PET-OMat-S+D3(BJ) (machine-learned potential) predicts that Ga2S2Te in I41md (at 1 GPa) (remark: without LO-TO splitting) has a highest zone-center phonon of 388 cm⁻¹.
optB86b-vdW gives Tl3ClBr2 in P-6m2 an electron effective mass of 0.25 electron masses.
PBEsol predicts that ZrV2 in I4/mmm has a density of 6.651 g/cm³, a mean distance to the nearest neighbour of 2.636 Å, a lattice constant a of 3.134 Å, a lattice constant c of 9.815 Å and a mean distance from the V site to its 13 nearest neighbours of 2.861 Å. Experimentally, ZrV2 (Fd-3m) has a density of 6.4 g/cm³.
revPBE gives La2BiFeO6 in P-6m2 a magnetic moment of 0.44 μB per atom.
r2SCAN predicts that Pt5TlAs in P4/mmm (remark: doubtful: it includes the strain energy of another functional's geometry) has a formation energy of -0.17 eV per atom.
PBEsol gives YSc2AlN4 in Pm (on the lattice of YGa2AlN4) an electron effective mass of 0.94 electron masses.
PBEsol gives MgCd2Zn5Se8 in P3m1 a calculated band gap of 0.75 eV.
r2SCAN predicts that a sheet of CuTe (+4.5% biaxial strain in its plane) has a work function of 5.03 eV.
PBE+D3 predicts that hexagonal gallium(II) sulfide (-2.25% biaxial strain in the (0001) plane) has a volume of 21.5 Å³ per atom. Measurements on unstrained GaS (P63/mmc) find a volume of 21.57 Å³/atom (diffraction).
MS2 predicts that Pt6Li6Zn2SnGe in Fmm2 has a density of states within about 0.4 eV of the Fermi level of 0.388 states/eV per atom.
HSEsol predicts that Ga6AlN7 in C2/m has a calculated band gap of 1.94 eV.
rigid-ion Morse (force field) gives Ba2ZrTiO6 in P4mm (remark: doubtful) a shear modulus (Hill average) of 96.01 GPa, a Young's modulus (Hill average) of 242.6 GPa, an elastic constant C11 of 310.7 GPa, an elastic constant C12 of 96.79 GPa, an elastic constant C13 of 104.1 GPa and an elastic constant C33 of 305.5 GPa.
MACE-MPA-0 (machine-learned potential) gives GePb9 in R3m a formation energy of 0.30 eV per atom.
GW (G0W0 from PBE) predicts that VCoSi in F-43m (+1% biaxial strain in the (001) plane) has a calculated band gap of 0.76 eV.
r2SCAN predicts that Sr2MgWO6 (strontium magnesium tungstate) in I4/m (remark: doubtful) has a hole mass (harmonic mean over directions) of 1.869 m_e.
MACE-MPA-0 (machine-learned potential) gives In2GaAl3P6 in Cm a lowest optical phonon at the zone centre (negative if imaginary) of 65.94 cm⁻¹.
SevenNet-0 (machine-learned potential) gives NbNi in P-6m2 a formation energy of 0.07 eV per atom. When NbNi (phase not stated) is measured, the formation enthalpy is -45.2 kJ/mol.
PBEsol predicts that GaAlSbAs in R3m (remark: without LO-TO splitting) has a highest zone-center phonon of 323 cm⁻¹.
PBE gives PbNi3SnS2 in R-3m (+1.2% biaxial strain in the (0001) plane) a volume of 17.7 Å³ per atom.
PBEsol predicts that Na2Sb2TeSe3 in Pm (-3% biaxial strain in the (001) plane, other dimensions held) has an energy relative to the unstrained cell of 16.75 meV/atom and a mean in-plane stress, positive in tension of -3.377 GPa.
PET-OMat-S (machine-learned potential) predicts that Pd3Ga2Sb2 in C2/m has a lowest optical phonon at the zone centre (negative if imaginary) of 53.87 cm⁻¹.
LDA predicts that zinc blende aluminum arsenide has a shear modulus (Hill average) of 41.17 GPa, a Young's modulus (Hill average) of 104.5 GPa, an elastic constant C11 of 112.7 GPa, an elastic constant C12 of 57.09 GPa and an elastic constant C44 of 53.55 GPa. As measured, AlAs (F-43m) has a shear modulus of 42.4 GPa, a Young's modulus of 116 GPa, a C11 of 119.9 GPa (zincblende), a C12 of 57.5 GPa (zincblende) and a C44 of 57.2 GPa (zinc blende, 300 K).
PBEsol predicts that Ba2TiTaO6 in P4/mmm (-2% biaxial strain in the (110) plane) has a density of states within about 0.2 eV of the Fermi level of 0.211 states/eV per atom and a mean in-plane stress, positive in tension of -8.306 GPa.
r²SCAN+rVV10 gives ZrAs (zirconium monoarsenide) in Fm-3m an elastic constant C44 of 39.78 GPa.
PBEsol gives Si2CGe in Cm (-2.4% uniaxial strain along [100]) a density of states within about 0.4 eV of the Fermi level of 0.149 states/eV per atom, an energy relative to the unstrained cell of 5.638 meV/atom and a uniaxial stress, positive in tension of -4.955 GPa.
LDA predicts that Sr2LaNbO6 in Amm2 has an electron effective mass of 0.51 electron masses.
PBEsol gives In6PAs5 in P3m1 a lowest optical phonon at the zone centre (negative if imaginary) of 26.16 cm⁻¹.
GLLB-SC gives Sr2SBr2 in Ibam a calculated band gap of 6.12 eV.
HSEsol predicts that La2ScLuO6 in P3m1 has a calculated band gap of 5.12 eV.
PBE predicts that Ba3HfZr2O9 in Cmmm (+2.4% shear strain between [100] and [001]) has a calculated smallest direct gap of 3.400 eV.
PBE predicts that WMoN2 in P-3m1 (+2% biaxial strain in the (11-20) plane) has a density of states within about 0.2 eV of the Fermi level of 0.468 states/eV per atom and a mean Fermi velocity of 7.031 10⁵ m/s.
optB88-vdW predicts that BeZnO2 in Pmn21 (-3% biaxial strain in the (001) plane, other dimensions held) has a calculated band gap of 2.61 eV.